DFT results

At the DFT-r2SCAN level, In3GaAlAs5 (Cm) shows an E_f of -0.4 eV per atom.
At the HSE12s level, ordered Sc0.75In0.25N (Cmmm) shows a theoretical E_gap of 2.1 eV.
According to DFT-r2SCAN, SrLiSb (P-6m2) has a volume of 29 Å^3/atom. Experimentally, SrLiSb (Pnma) has a volume of 27.29 Å³/atom (diffraction).
At the PBEsol+SOC level, Mn3Mo (Immm) (-0.8% biaxial strain in the (001) plane) shows a net magnetic moment μ of 0.8 μB per atom.
At the DFT-PBEsol level, In3AsSb2 (P3m1) shows an E_f of -0.1 eV per atom.
According to mBJ, BaRhAsO6 (P312) (with the lattice vectors of BaRhSbO6) has a net magnetic moment μ of 0.2 μB per atom.
According to DFT-HSE06, CoPd3 (P4/mmm) ((001) biaxial strain, ε = +1%) has a net magnetic moment μ of 0.8 μB per atom. Experimentally, unstrained CoPd3 (phase not stated) has a saturation moment per atom of 0.84 μB.
At the HISS level, La2Co2AlSi (P4mm) shows a theoretical E_gap of 0.0 eV.
According to HSE06+D3(BJ), HfPtS3Te (P3m1) (remark: without LO-TO splitting) has a highest-frequency Γ mode without LO–TO splitting of 333 cm⁻¹.
At the DFT-r2SCAN level, ZrNiSi (Pnma) shows a theoretical E_gap of 0.0 eV.
At the DFT-PBEsol level, HgBe3S3Te (R3m) shows a density of electronic states g(E) within roughly 0.2 eV on either side of the Fermi level of 0.197 states/eV per atom.
According to DFT-r2SCAN, HfPb2 (P4/nmm) (with the lattice vectors of HfSb2) has a minimum optical phonon frequency ω_min at the Γ point (imaginary modes negative) of 30.45 cm⁻¹.